Ba5Co5O14 (P-3m1): calculated and measured properties

### Lattice constant a
| source | value | notes |
|---|---|---|
| measured | 5.645 Å | X-ray and neutron diffraction |
| r2SCAN meta-GGA | 5.645 Å | calculated |

### Lattice constant c
| source | value | notes |
|---|---|---|
| measured | 11.922 Å | X-ray and neutron diffraction |
| r2SCAN meta-GGA | 11.86 Å | calculated |